Calculated properties

lanthanum orthotantalate (LaTaO₄) in I4₁/amd, #141 / DFT-r2SCAN / average volume per atom 17 A^3/atom; vs expt.: LaTaO4 (Cmc21): volume 13.63 Å³/atom (diffraction)
8H-carborundum, under biaxial strain of -1.6% in the (112̄0) plane / DFT-r2SCAN / average volume per atom 10 A^3/atom; vs expt.: unstrained SiC (8-layer polytype, P63mc): volume 10.34 Å³/atom (diffraction)
NiCoP in P4/nmm, #129, under biaxial strain of -1.5% in the (100) plane / WC / average volume per atom 11 A^3/atom
MnGeI₄ in C2/m, #12 / rVV10 / average volume per atom 35 A^3/atom
MgCd₃S₂Se₂ in Cmmm, #65 / DFT-r2SCAN / average volume per atom 21 A^3/atom
C₅H₄N₂O₃Se₂ in P1̄, #2 / rVV10 / average volume per atom 12 A^3/atom
C₁₀H₁₈Br₂N₄S₂Sn in P1̄, #2, P = 0.5 GPa / PET-OMat-S+D3(BJ) (machine-learned potential) / average volume per atom 11 A^3/atom; vs expt.: C10H18Br2N4S2Sn (P-1) at ambient pressure: volume 11.75 Å³/atom (293 K, diffraction)
MoSc₂S in R3̄m, #166 / DFT-r2SCAN / average volume per atom 19 A^3/atom
CoYSm in Immm, #71, under biaxial strain of -1% in the (100) plane / DFT-PBEsol (remark: doubtful) / average volume per atom 24 A^3/atom
Bi₅Hf₃In in P6/mmm, #191 / DFT-PBEsol / average volume per atom 30 A^3/atom
Ru₂Sr₃Se₇ in I4/mmm, #139 / DFT-PBEsol / average volume per atom 24 A^3/atom
PtGa₂SrO₆ in R3̄, #148 / DFT (LDA) / average volume per atom 13 A^3/atom